DFT results

r2SCAN run on Al2Si2O7 (C2/c), (001) surface, 4.4 Å film finished: ionization energy = 6.47 eV
PBEsol run on YCeNa2Se4(0 1 0) (C2/m, #12), 4.2 Å thin film finished: ionization energy = 3.31 eV
PW91 run on CoP2 (P21/c), (010) surface, 5.5 Å film finished: ionization energy = 5.20 eV
r2SCAN run on AlSb (F-43m), (110) surface, 15.4 Å film finished: ionization energy = 5.07 eV; vs experiment: ionisation energy 5.22 eV ((110) face)
PBE+D3(BJ) run on theta-Al2O3 (C2/m), (100) surface, 17.4 Å film finished: ionization energy = 6.83 eV
vdW-DF-cx run on wurtzite GaN(10-10) (P63mc, #186), 11.0 Å thin film finished: ionization energy = 5.67 eV; vs experiment: GaN (P63mc): ionisation energy 7.5 eV (p-type; sum of electron affinity and band gap)
PBE+D3(BJ) run on In2SeS (R3m, #160), 2D form, 4 ML (remark: doubtful) finished: ionization energy = 5.29 eV
HSE06 run on Ge4Se3Te, Al at the Ge position (next to 2 Se and 1 Te) in a sheet, 1 out of 16 (remark: doubtful: the k-mesh, or the interpolation on it, may be too coarse) finished: ionization energy = 3.84 eV
HSEsol run on BiTlSeTe(11-20) (R3m, #160), 8.7 Å thin film finished: ionization energy = 4.90 eV
PBEsol run on Bi2InSbTe6, sheet (remark: doubtful) finished: ionization energy = 5.31 eV
LDA+U run on MnZnOTe (P3m1), (11-20) surface, 5.9 Å film finished: ionization energy = 5.37 eV
HSE06@PBE run on TlLuPI (R3m, #160), 2D form, 3 ML (remark: doubtful) finished: ionization energy = 5.69 eV